DFT results

Hf2MgO5 (Cmcm, #63), at 7.5 GPa
functional: LDA
remark: doubtful
directional harmonic mean hole mass ⟨1/mh*⟩⁻¹: 0.999 mₑ

CaZn2S2Se (Imm2)
functional: PBEsol
static dielectric constant: 9.3

ordered AlSe0.25S0.75 (Pm, #6)
functional: GW (G0W0@PBE)
calculated Eg (direct): 2.910 eV

Mg3SSe2 (P3m1, #156)
functional: SevenNet-0 (machine-learned potential)
formation enthalpy: -1.30 eV/atom

AlGaInN3 (Imm2, #44)
functional: PBE
remark: without LO-TO splitting
top zone-centre optical mode: 599 cm⁻¹

InN2Zr2 (I4/mmm, #139), at 2 GPa
functional: WC
electronic density of states near the Fermi level (within about 0.2 eV): 0.509 states/eV per atom

Bi2GaAlO6 (P-6m2)
functional: SevenNet-0+D3(BJ) (machine-learned potential)
V/N: 13.2 Å³ per atom

AlAs4GaIn2 (P-4m2, #115), on the lattice of In2GaAlSb4
functional: SevenNet-l3i5 (machine-learned potential)
wavenumber of the lowest-lying optical phonon at the Brillouin zone centre (negative if imaginary): 47.41 cm⁻¹

GeHfO4 (P321, #150)
functional: MACE-MPA-0 (machine-learned potential)
remark: without LO-TO splitting
top zone-centre optical mode: 912 cm⁻¹

Pb2S3Sn2Te, two-dimensional (2D) nanosheet
functional: LDA
remark: doubtful: it includes the strain energy of another functional's geometry
formation enthalpy: -0.40 eV/atom

ordered WSe1.75Te0.25 (Cm, #8), +0.8% uniaxial strain along [010]
functional: PBE+D3(BJ)
maximum first-shell W–neighbour separation r_max: 2.712 Å
mean transverse normal strain: -0.134 %

face-centered cubic niobium
functional: r2SCAN
V/N: 18.7 Å³ per atom
experimental value: Nb (Im-3m): volume 18.56 Å³/atom (diffraction)